IrCs₃F₆(010) surface in C2/m, 6.4 Å film by HSEsol+SOC -> valence band maximum below the vacuum level 3.89 eV
TiZr₃S₈, neutral S vacancy defect (Vac_S) (next to 3 Zr) in a sheet, 36-atom cell by DFT-HSE06 (remark: doubtful) -> valence band maximum below the vacuum level 5.77 eV
Cs5AuAs2 in R-3m, (11-20) surface, 6.1 Å film by HSE12 -> valence band maximum below the vacuum level 1.40 eV
imiterite (HgAg₂S₂), (010) slab, 3.9 Å film by r²SCAN+SOC -> valence band maximum below the vacuum level 5.42 eV
Li₂O(001) surface in P4₂/mnm, 9.2 Å film by DFT-HSE06 -> valence band maximum below the vacuum level 5.79 eV
Sr₂ZnPBi(010) surface in P2₁/m, 8.9 Å film by N12 -> valence band maximum below the vacuum level 3.65 eV
M-YTaO4 in C2/c, (110) surface, 9.5 Å film by HSEsol -> valence band maximum below the vacuum level 6.29 eV
Ag2HgGeSe4 in I-42m, (100) surface, 5.9 Å film by DFT-HSE06 -> valence band maximum below the vacuum level 6.27 eV
Al₂Se₃(110) surface in Imm2, 7.3 Å film by DFT-r2SCAN -> valence band maximum below the vacuum level 6.51 eV
Sn3Se4 in C2/m, (110) surface, 7.6 Å film by optB86b-vdW -> valence band maximum below the vacuum level 5.16 eV
Zn₂SrCs₂Se₄(010) surface in C2/m, 8.4 Å film by DFT-HSE06 -> valence band maximum below the vacuum level 4.63 eV
BiSnSe₃(010) surface in P2₁/m, 8.1 Å film by MS1 -> valence band maximum below the vacuum level 5.08 eV
Sn3Ge2Si in I-4m2, (100) surface, 6.5 Å film, hydrogen-capped by r²SCAN+D3(BJ) -> valence band maximum below the vacuum level 4.74 eV
Mn₂GeI₆ in P3̄1m, sheet, 1 layer by DFT (LDA) (remark: not the ground state) -> valence band maximum below the vacuum level 5.54 eV
Mo₃S₂Se₄, neutral Se vacancy defect (Vac_Se) (site 1 of 4) in a sheet, 27-atom cell by r²SCAN+D3(BJ)-ATM (remark: doubtful) -> valence band maximum below the vacuum level 5.52 eV
Cd₂OS(010) surface in Cm, 7.7 Å film by HISS -> valence band maximum below the vacuum level 6.88 eV
SnCu₂S₃(100) surface in Cmc2₁, 11.4 Å film by DFT-PBEsol -> valence band maximum below the vacuum level 4.88 eV [expt.: SnCu2S3 (Cc): ionisation energy = 5.18 eV (powder, photoemission yield spectroscopy)]
HgCd₂Te₃, (100) film, about 14 Å thick ({11-20} on the underlying hexagonal axes), with S for the outermost Te by PBEsol+D3 -> valence band maximum below the vacuum level 5.52 eV
SrMn2F6 in P-31m, (10-11) surface, 3.5 Å film by DFT-PBEsol -> valence band maximum below the vacuum level 4.51 eV
GaHgSbTe(112̄0) surface in R3m, 11.1 Å film by r²SCAN+D3(BJ) -> valence band maximum below the vacuum level 4.94 eV
BeRbF₃(001) surface in P2₁2₁2₁, 18.8 Å film by DFT-HSE06 -> valence band maximum below the vacuum level 8.82 eV
GaBAs2 in P3m1, (11-20) surface, 7.3 Å film by DFT-HSE06 -> valence band maximum below the vacuum level 5.33 eV
KMnO4, (001) film, about 11 Å thick, with S for the outermost O by DFT-r2SCAN -> valence band maximum below the vacuum level 6.53 eV
FeCa₄O₅(100) surface in I4/m, 14.7 Å film by DFT-r2SCAN -> valence band maximum below the vacuum level 1.71 eV